DFT results

Crystal; Space group; Case; Functional; Remark; Result; experimental value
S1 Se1 W1; R3m; -; r2SCAN+D3(BJ); -; calculated lowest direct band-gap energy E_dir 1.850 eV; S1 Se1 W1 (alloy, P63/mmc): optical gap 1.77 eV (1 layer, micro-photoluminescence peak)
TiSiO4; Cmmm; -1.5% biaxial strain in the (010) plane; PET-OMat-S (machine-learned potential); without LO-TO splitting; ω_max(Γ) 857 1/cm; -
Lu1 O7 Si2 Y1; C2; biaxially strained by -0.8% in the (001) plane; vdW-DF2; -; hole effective mass (harmonic mean over directions) 2.829 m_e; -
Pt1 Zn1; Pm-3m; -; WC; -; calculated bandgap 0.00 eV; -
GaIn2NAs2; I-4m2; -; PET-MAD-S 1.6+D3(BJ) (machine-learned potential); -; incompressibility 80 GPa; -
As1 Ga1 In1 P1; P3m1; -; GGA-PBE; without LO-TO splitting; ω_max(Γ) 329 1/cm; -
Mn1 N1 V1; I-4m2; -; GGA-PBE; doubtful; V/N 10.1 Å3/atom; -
Ge1 La1 Sn1; I-4m2; -; GGA-PBE; -; V/N 27.8 Å3/atom; -